1. CsKBa2Sb2 (P-3m1), 1 + 1 superlattice: HSE06 cell volume per atom 40.9 Å3/atom
2. trigonal In₂As₂TeSSe₄ (No. 156), (1,1) superlattice: MVS electron effective mass 0.28 mₑ
3. tetragonal Y₄CdPdAg₂ (No. 123), (1,1) superlattice: PET-OMAD-S (machine-learned potential) formation energy -0.48 eV per atom
4. orthorhombic ZrTiTaVN₂ (No. 25), (1,1) superlattice: LDA N(E) within ~0.4 eV of E_F 0.526 states/eV per atom
5. hexagonal Zr₃Ti₃Sn₂ (No. 187), (1,1) superlattice: BEEF-vdW formation energy -0.26 eV per atom
6. monoclinic BaSiGe (No. 10), (1,1) superlattice: PBEsol cell volume per atom 26.0 Å3/atom
7. rhombohedral CuAgAl₂O₄ (No. 166), (1,1) superlattice: MACE-MPA-0 (machine-learned potential) bulk modulus B 163 GPa
8. trigonal Sc₃Pt₂ (No. 164): r2SCAN N(E) within ~0.4 eV of E_F 0.518 states/eV per atom
9. tetragonal HfZrNi₂Au₂Si₄ (No. 115), (1,1) superlattice: LDA N(E) within ~0.4 eV of E_F 0.374 states/eV per atom
10. orthorhombic ScInN₂ (No. 65), (1,1) superlattice: PBEsol highest zone-center phonon frequency of the computed cell 636.2 cm^-1, median of the optical transition energies 5.486 eV
11. orthorhombic HfTiI₅Br (No. 38), (2,2) superlattice: r2SCAN+D3(BJ) (remark: doubtful: the k-mesh, or the interpolation on it, may be too coarse) spin polarisation of the electronic states near the Fermi level 56.27 %, maximum spin magnetic moment on a single atom 0.485 Bohr magnetons
12. orthorhombic zirconium digermanide (ZrGe₂) (No. 63): PBEsol formation energy -0.71 eV per atom
13. trigonal K₆OS₂ (No. 164): r2SCAN (remark: doubtful) hole effective mass (harmonic mean over directions) 2.065 mₑ
14. RuIrNi4Al2C (P4/mmm), 2 + 2 superlattice: LDA N(E) within ~0.4 eV of E_F 0.653 states/eV per atom
15. rhombohedral SnGeSeTe (No. 160): MACE-MPA-0 (machine-learned potential) elastic stiffness c44 15.94 GPa, VRH Poisson's ratio 0.294, speed of sound (longitudinal, polycrystalline) 2.838 km s⁻¹, transverse sound velocity v_t of the polycrystalline aggregate 1.534 km s⁻¹, Debye temperature from elastic wave velocities 166.6 K
16. tetragonal Zr₈Co₂IrPt (No. 90), (2,2) superlattice: PET-OMat-S (machine-learned potential) cell volume per atom 19.5 Å3/atom
17. tetragonal iron hemiboride (Fe₂B) (No. 140): PBEsol density 7.869 g cm⁻³, average distance from each atom to its closest neighbor 2.115 Å, a-axis lattice constant 4.987 Å, length of lattice vector c 4.158 Å, mean bond length at the Fe site for 15-fold coordination 2.453 Å; vs experiment: density = 7.43 g/cm³, a = 5.109, c = 4.248 Å (CuAl2 type)
18. orthorhombic LaYIr₂As₂ (No. 25), (2,2) superlattice: r2SCAN density 9.958 g cm⁻³, average distance from each atom to its closest neighbor 2.664 Å, a-axis lattice constant 4.114 Å, b-axis lattice constant 4.126 Å, length of lattice vector c 14.97 Å, mean bond length at the La site for 12-fold coordination 3.211 Å
19. 2H-ScCuO₂: PBEsol cell volume per atom 12.6 Å3/atom; vs experiment: volume = 12.77 Å³/atom (50 K, diffraction)
20. hexagonal Hf₄Os₂Al₃In₃ (No. 187), (1,1) superlattice: PBEsol bulk modulus B 151 GPa
21. orthorhombic BaPt₂Cu₂Au (No. 66): HSE06 formation energy -0.40 eV per atom
22. rhombohedral Ca₄Cu₃Ag₃Ga₂ (No. 166), (1,1) superlattice: PBEsol N(E) within ~0.4 eV of E_F 0.497 states/eV per atom, Voigt–Reuss–Hill shear modulus 26.79 GPa, Hill Young's modulus E_H 70.80 GPa, elastic stiffness c11 111.6 GPa, elastic stiffness c12 49.45 GPa, elastic stiffness c13 43.66 GPa
23. MgSiAsP (I212121), 1 + 1 superlattice: HSE06 electron effective mass 0.33 mₑ
24. orthorhombic chromium(III) nitride (CrN) (No. 62): PBEsol refractive index at a wavelength of 589 nm 3.022, refractive index at a wavelength of 193 nm 2.346, optical extinction coefficient at a wavelength of 193 nm 2.449; vs experiment: CrN (carlsbergite, Fm-3m): refractive index = 2.439 (film, at 800 nm, spectroscopic ellipsometry)
25. tetragonal Be₈CoIrAl₂ (No. 115), (2,2) superlattice: M08-SO threshold energy for strong absorption (10 per micrometer) 3.423 eV, optical reflectance for 589 nm light 33.41 %, refractive index at a wavelength of 589 nm 3.740, optical extinction coefficient at a wavelength of 589 nm 0.000, refractive index at a wavelength of 193 nm 3.496, optical extinction coefficient at a wavelength of 193 nm 2.601
26. orthorhombic CoAg₂NiAl₄ (No. 47): HSE06 (remark: doubtful: it includes the strain energy of another functional's geometry) formation energy -0.34 eV per atom
27. hexagonal Ti₂SeS (No. 187), (3,3) superlattice: HSE06 N(E) within ~0.4 eV of E_F 0.385 states/eV per atom
28. hexagonal MoRuCo (No. 194): LAK (remark: doubtful: the average over energy may be far from the value at the Fermi level itself, and can even change the other way) N(E) within ~0.4 eV of E_F 0.672 states/eV per atom
29. orthorhombic Ta₅VPdAu (No. 25), (3,3) superlattice: PBEsol N(E) within ~0.4 eV of E_F 1.053 states/eV per atom, spin polarisation of the electronic states near the Fermi level 7.34 %, maximum spin magnetic moment on a single atom 0.814 Bohr magnetons
30. cubic VRh₃ (No. 221): r2SCAN formation energy -0.42 eV per atom
31. monoclinic Mg₂YLuAu₄Zn₄ (No. 10), (1,1) superlattice: LDA N(E) within ~0.4 eV of E_F 0.438 states/eV per atom
32. orthorhombic Mg₂TiNb₂In (No. 38), (1,1) superlattice: v2-sregTM N(E) within ~0.4 eV of E_F 0.948 states/eV per atom